First-principles data

According to WC, TiGe2O6 [C2] (+2.25% biaxial strain in the (001) plane, other dimensions held) has an energy relative to the unstrained cell of 2.575 meV/atom and a mean in-plane stress, positive in tension of 1.215 GPa.
According to PBE, L12 ZrAl3 has a lowest optical phonon at the zone centre (negative if imaginary) of 206.0 cm⁻¹.
According to PBEsol, Hf2ZrC3 [C2/m, No. 12] has a density of states within about 0.4 eV of the Fermi level of 0.146 states/eV per atom and an energy relative to the P2/m order of -0.948 meV/atom.
At the PBE level, wurtzite BeSe (-1.5% biaxial strain parallel to (0001)) shows a computed smallest direct gap of 4.204 eV. In experiments on unstrained BeSe (zincblende, F-43m), the smallest direct gap is 5.5 eV (direct gap at zone centre).
According to r²SCAN+rVV10, GaB5N5Sb [P3m1, No. 156] has a volume of 10.1 Å³ per atom.
According to PBEsol, W2MoSi6 [C222, No. 21] has a formation energy of -0.45 eV per atom.
According to SevenNet-0 (machine-learned potential), FeNi3Si2 [P-3m1, No. 164] has an elastic constant C11 of 229.6 GPa, an elastic constant C12 of 192.7 GPa, an elastic constant C13 of 96.77 GPa, an elastic constant C33 of 311.6 GPa and an elastic constant C44 of 31.55 GPa.
At the MACE-MPA-0 (machine-learned potential) level, Ni6ZnAlC2 [P4/mmm, No. 123] shows a formation energy of -0.15 eV per atom.
According to PBE0, Hf3ZrO8 [P-4m2, No. 115] has a computed smallest direct gap of 6.858 eV.
According to r²SCAN+rVV10, InGa3Se3S [P3m1, No. 156] (uniaxially strained by +0.5% along [0001]) has an electron effective mass of 0.15 electron masses.
At the r²SCAN level, WTi3Si2Ge2 [Pm, No. 6] (-3.6% biaxial strain parallel to (001)) shows an energy relative to the unstrained cell of 31.29 meV/atom and a mean in-plane stress, positive in tension of -9.599 GPa.
At the PBEsol level, PdNiSi2 [Pmn21, No. 31] shows a formation energy of -0.56 eV per atom.
According to PBEsol, a two-dimensional structure of PbSe has an electron effective mass of 0.11 electron masses.
According to HSE06@PBE, HgZn3S4 [P3m1, No. 156] has a computed band gap of 1.73 eV.
At the PET-MAD-S 1.6 (machine-learned potential) level, Ga2AlN3 [P3m1] (P3m1 order with 17% unlike pairs) shows a formation energy of -1.00 eV per atom.
At the PBE level, In2BP3 [P3m1, No. 156] shows a density of states within about 0.2 eV of the Fermi level of 0.028 states/eV per atom.
At the LDA level, ZnSnO3 [C2/m, No. 12] (remark: doubtful) shows a hole mass (harmonic mean over directions) of 2.835 m_e.
According to PBEsol, Mg4N [Pm-3m, No. 221] has a lowest optical phonon at the zone centre (negative if imaginary) of 206.2 cm⁻¹.
According to revPBE, Co2GeSi [P21, No. 4] (uniaxially strained by -1% along [001]) has a computed band gap of 0.00 eV.
At the PBE level, ThCr2Si2-type BaPd2As2 shows a resistivity times mean free path, ρλ (along c) of 13.13 10⁻¹⁶ Ω m².
At the PBE level, SnGe3Si2N8 [Pm, No. 6] (+4.5% shear deformation between [001] and [010]) shows an energy relative to the unstrained cell of 4.333 meV/atom and a shear stress of 2.428 GPa.
According to PBE, TaSi6C7 [R3m, No. 160] has a density of states within about 0.4 eV of the Fermi level of 0.155 states/eV per atom.
According to PET-OMAD-S+D3(BJ) (machine-learned potential), WMoSe3Te [P3m1, No. 156] (-3.6% biaxial strain parallel to (0001)) has a volume of 18.8 Å³ per atom.
According to PBE+U, EuCo9Ge2 [I41/amd, No. 141] has a formation energy of -0.05 eV per atom.
According to PBEsol, MgZn2Te3 [P-4m2] has a computed band gap of 1.47 eV.
According to GFN1-xTB (tight binding), In5P3As2 [I-4m2, No. 119] has an elastic constant C44 of 23.83 GPa, a Poisson's ratio (Hill average) of 0.356, a Vickers hardness (empirical estimate) of 2.956 GPa, a longitudinal speed of sound in a polycrystal of 4.188 km/s, a transverse speed of sound in a polycrystal of 1.979 km/s and an elastic Debye temperature of 220.6 K.
At the PBE+U level, NaMnPbO4 [Cmcm, No. 63] shows a formation energy of -1.62 eV per atom.
According to TPSS, TiAl [P3m1, No. 156] has a density of states within about 0.2 eV of the Fermi level of 0.877 states/eV per atom.
At the PBEsol level, YH3 [Fm-3m, No. 225] (+2.4% biaxial strain parallel to (001)) shows a volume of 8.4 Å³ per atom. Experiment gives unstrained YH3 (P-3c1) a volume of 9.57 Å³/atom (diffraction).
At the optB88-vdW level, Ru (-1% biaxial strain parallel to (0001)) (remark: without LO-TO splitting) shows a highest zone-center phonon of 250 cm⁻¹.
According to r²SCAN, NiCu [P-6m2, No. 187] (remark: doubtful) has a density of states within about 0.2 eV of the Fermi level of 0.770 states/eV per atom.
According to HSE06, Zn2STe [P3m1, No. 156] (+2.25% shear deformation between [1-100] and [11-20]) has a computed band gap of 1.24 eV. When unstrained ZnS0.5Te0.5 (alloy) is measured, the band gap is 2.36 eV.